Computed values

When TaMg2CuO5 [Cm] is calculated with r2SCAN meta-GGA, the volume is 11.3 Å^3/atom.
We ran r²SCAN+rVV10 on HgTe2O5 [P2_1] and found that its volume is 15.7 Å^3/atom.
We ran r2SCAN meta-GGA on NiSrAsH2 [P6_3/mmc] and found that its volume is 13.5 Å^3/atom.
We ran HSE06 hybrid DFT on calcium chloride [I4/m] and found that its volume is 34.8 Å^3/atom. Experiment gives CaCl2 (Pnnm) a volume of 28.09 Å³/atom (diffraction).